DFT results

## Al2BAs3 [No. 44], +1% biaxial strain in the (100) plane
HSE03 results
volume: 19.8 Å^3/atom

## Pb6S5Se [No. 12]
GGA-PBEsol results
volume: 26.2 Å^3/atom

## ZnBiI [No. 63]
HSE06+D3(BJ) results
calculated bandgap energy: 0.53 eV

## Zn4SSeTe2 [No. 8], +3% uniaxial strain along [010]
DFT-LDA results
strain energy E_s: 4.973 meV per atom
uniaxial stress (+ tensile, − compressive): 2.208 GPa

## Rb2BaSn2Te4 [No. 12], on the lattice of Cs2BaSn2Te4
HSE results
remark: without LO-TO splitting
ω_max(Γ): 160 cm^-1

## PtGe [No. 198]
PET-OMAD-S (machine-learned potential) results
remark: without LO-TO splitting
ω_max(Γ): 192 cm^-1

## PtCu2Al [P4/mmm]
HSE results
density of states within about 0.2 eV of the Fermi energy: 0.290 states/eV per atom
average Fermi velocity: 8.802 10⁵ m/s

## FrLiHgS2 [I-4m2], +2.25% shear strain between [110] and [001]
r²SCAN results
average nearest-neighbor distance: 2.796 Å
shortest Hg–neighbor distance in the first coordination shell: 2.581 Å
maximum first-shell Hg–neighbour separation r_max: 2.581 Å

## Zr3TiPb2O4 [Amm2]
MACE-MPA-0 (machine-learned potential) results
volume: 15.8 Å^3/atom

## TiAuGa [No. 216]
MACE-MPA-0 (machine-learned potential) results
compression modulus: 105 GPa

## HfTiMoPt [No. 99]
r²SCAN results
volume: 16.8 Å^3/atom

## B2 BaTe, -0.5% biaxial strain in the (001) plane
PET-OMAD-S (machine-learned potential) results
volume: 36.1 Å^3/atom
experimental value: unstrained BaTe (Fm-3m): volume 42.62 Å³/atom (diffraction)